Calculated properties

* Mg2TiO4 [Imma], at 4 GPa: hybrid DFT (HSE06) atomic volume 10 Å³ per atom
* La4N2O3 [C2/m]: DFT (r2SCAN) atomic volume 19 Å³ per atom
* Y3Sc3AsSe5 [Cm]: PET-MAD-S 1.6 (machine-learned potential) atomic volume 22 Å³ per atom
* ThSi2-type YSi2 [I41/amd]: MACE-MPA-0 (machine-learned potential) atomic volume 19 Å³ per atom; vs experimental value: YSi2 (P6/mmm): volume = 17.71 Å³/atom (diffraction)
* Pd2Pt6In [Imm2]: hybrid DFT (HSE06) atomic volume 15 Å³ per atom
* RuSn2 [Fm-3m]: DFT (PBEsol) atomic volume 21 Å³ per atom; vs experimental value: RuSn2 (I4/mcm): volume = 19.37 Å³/atom (diffraction)
* Nb2Zr2CN3 [R-3m]: DFT (PBEsol) atomic volume 11 Å³ per atom
* In2SnGeSe4 [P2/m]: DFT (r2SCAN) atomic volume 25 Å³ per atom
* AgPd4Sn [F-43m]: DFT (r2SCAN) atomic volume 17 Å³ per atom
* FeNi9Zn2 [P4/mmm]: DFT (r2SCAN) atomic volume 11 Å³ per atom
* Rb2MgHgF6 [Fm-3m]: TPSSh atomic volume 16 Å³ per atom
* Nb6NiPt [Pm-3]: DFT (PBEsol) atomic volume 16 Å³ per atom
* Ti3Sb [Pm-3n], -1.6% (001) biaxial strain: DFT (r2SCAN) atomic volume 17 Å³ per atom; vs experimental value: unstrained Ti3Sb (Pm-3n): volume = 17.76 Å³/atom (diffraction)
* Y3P2 [R-3m]: DFT (PBEsol) atomic volume 25 Å³ per atom
* BaNb5O8 [P4/m]: r²SCAN+D3(BJ) atomic volume 13 Å³ per atom
* Ni2Au3CuSn6 [P-31m], P-31m ordering, 67% unlike pairs: MACE-MPA-0 (machine-learned potential) atomic volume 21 Å³ per atom